DFT results

Within r²SCAN, Cr5ReB3 (space group Ima2, #46) is found to have a maximum atomic magnetic moment μ_max of 0.70 Bohr magnetons, a saturation magnetic polarisation J_s of 0.03 T and a magnitude of the spin polarisation P at the Fermi energy of 3 %.
EuLu2ZnAl2 (space group I4/mmm) was studied in r²SCAN, where its net magnetization equals 0.0 μB per atom.
LiAgCl2 (space group P63mc, #186) was studied in r²SCAN, where its formation energy from the elements equals -1.3 eV/atom.
Er11Au3 (space group Pnma, #62) was studied in r²SCAN, where its mean atomic volume equals 28 A^3/atom.
Within r²SCAN, NaAg2RhF6 (space group Fm-3m, #225) is found to have a crystal density of 5.57 g cm⁻³ and a cohesive energy of 3.52 eV/atom.
thorium oxide telluride (space group P4/nmm, #129) was studied in r2SCAN+D4, where its crystal density equals 9.53 g cm⁻³ and its E_compound − E_competing phases equals -91 meV/atom. Measurements on it find a density of 9.72 g/cm³ (PbFCl type, X-ray density, X-ray diffraction).
MnVO3 (space group Pna21, #33) was studied in r2SCAN+U, where its mean atomic volume equals 10 A^3/atom.
MgS2O7 (space group P21/c) was studied in r²SCAN, where its crystal density equals 2.57 g cm⁻³, its E_compound − E_competing phases equals -69 meV/atom and its cohesive energy equals 4.54 eV/atom.
Within GGA-PBE, LuScIrPt (space group F-43m) is found to have a net magnetization of 0.0 μB per atom.
Within r2SCAN+rVV10, Sr2CuTeO6 (space group I4/m) is found to have a mean atomic volume of 12 A^3/atom. When it is measured, the volume is 12.49 Å³/atom (diffraction).
Within r2SCAN+rVV10, Fe(OH)Br (space group C2/m) is found to have a crystal density of 4.39 g cm⁻³, an E_compound − E_competing phases of 22 meV/atom and a cohesive energy of 3.92 eV/atom.
SbNS2Cl6 (space group Immm, #71) was studied in rev-vdW-DF2, where its theoretical energy band gap equals 1.2 eV.
YAP (yttrium monoaluminate) was studied in r2SCAN with spin-orbit coupling, where its spin-orbit split-off energy Δ_SO (r2SCAN) equals 0.065 eV, its VBM spin splitting (r2SCAN) equals 0.000 meV, its valence-band-edge Rashba constant calculated with r²SCAN equals 0.00 eV Å, its r²SCAN spin-splitting energy ΔE at the CBM equals 0.000 meV and its α_R (CBM, r2SCAN) equals 0.00 eV Å.
Within r²SCAN, Rb2NaGdCl6 (space group I4/m, #87) (remark: the magnetic order is undecided) is found to have a net magnetization of 0.7 μB per atom.
Within the RPA on formation and cohesion (on PBEsol's orbitals), LiYZr2O6 (space group Pmc21, #26) (remark: from hcp Zr) is found to have a compound formation energy from RPA total energies of -3.49 eV/atom.
Within HSE, BiIr2SbS2 (space group P21, #4) is found to have a theoretical minimum direct band gap of 1.98 eV.